Formula, Symmetry, Case, Theory, Remark, Result, measured
tetragonal PtZnO2, P4/nmm, -1.5% isotropic strain within the (001) plane, rev-vdW-DF2, -, (001) out-of-plane strain 1.234 %, -
trigonal CaMg2Bi2, P-3m1, -4.5% axial strain in the [11-20] direction, B3LYP, -, calculated band gap Eg 1.57 eV, -
SiSn, Pmma, -2.4% biaxial strain in the (001) plane, GFN1-xTB (tight binding), -, strain energy 7.525 meV atom⁻¹; mean in-plane stress σ∥ (positive = tensile) -1.859 GPa, -
fcc gold, -, -, DFT (r2SCAN), -, bulk modulus B 154 GPa, "bulk modulus = 173 GPa (fcc, 293 K, adiabatic, from elastic moduli)"
orthorhombic ErCrC4, Pbam, -, DFT (PBE), -, formation energy from the elements 0.40 eV/atom, -
LaScO3, P3m1, -, AM05, -, average electron effective mass 1.00 m_e, -
tetragonal ZnSnO2, P4mm, -, PBE+D3(BJ), -, calculated direct band gap 1.794 eV, -
tetragonal LaGaAs, I-4m2, -3% isotropic strain within the (100) plane, PBE+D3, -, calculated band gap Eg 0.00 eV, -
Mn2SSe, P-6m2, -2% uniaxial strain along [1-100], DFT (PBEsol), -, Fermi velocity averaged over the Fermi surface 2.943 10⁵ m/s; max. atomic spin moment ms 3.543 μ_B; strain energy 1.647 meV atom⁻¹; axial stress under uniaxial loading (tensile positive) -1.494 GPa, -
triclinic ZrSi2GeO8, P-1, at 12 gigapascals, DFT (r2SCAN), -, average volume per atom 8.9 Å^3/atom, -
monoclinic WV3SeTe7, Pm, +1% biaxial (001) strain at constant perpendicular cell length, r2SCAN+rVV10, -, nearest-neighbor distance averaged over all atoms 2.660 angstrom; shortest bond length from Te to its first coordination sphere 2.630 angstrom; longest Te–X distance (X = first-shell neighbor) 2.848 angstrom, -
tetragonal RhCd2, P4/mmm, -0.8% isotropic strain within the (001) plane, WC, -, average volume per atom 20.2 Å^3/atom, -
tungsten disulfide, -, "two-dimensional (2D) nanosheet, uniaxial strain εyy = +3.2%, y in-plane and ⊥ shortest lattice vector", DFT (PBE), without LO-TO splitting, maximum zone-center phonon frequency (no LO-TO splitting) 419 cm^-1, -
B1 hafnium nitride, -, -, DFT (LDA), -, average volume per atom 11.1 Å^3/atom, volume = 11.53 Å³/atom (diffraction)
CsCl-type cesium bromide, Pm-3m, -, hybrid DFT (HSE06), -, calculated direct band gap 5.451 eV, band gap = 7.3 eV
cubic Fe4Co3Pd, Im-3m, -, DFT (PBEsol), -, average volume per atom 11.7 Å^3/atom, -